Measurements on AlAs (zinc blende, F-43m) find an electron mass of 0.71 m_e (density-of-states).
Q: What does DFT (PBEsol) give for wurtzite AlAs?
A: The mean electron mass is 0.29 electron masses.

Measurements on Rb2SnCl6 (Fm-3m) find an optical gap of 4.42 eV (powder, diffuse reflectance).
Q: What does r2SCAN0 give for vacancy-ordered double perovskite Rb2SnCl6 (Fm-3m)?
A: The calculated band gap is 4.90 eV.

Task: estimate the DFT (PBE) result for GaAlO3 (Cm) (+1.6% biaxial strain in the (001) plane).
Answer: energy relative to the unstrained cell 5.350 meV/atom and mean in-plane stress, positive in tension 5.457 GPa

Q: What does HSE06@PBE give for SnHfSr2O6 (#12) (under 4.5 GPa pressure)?
A: The calculated smallest direct gap is 5.956 eV.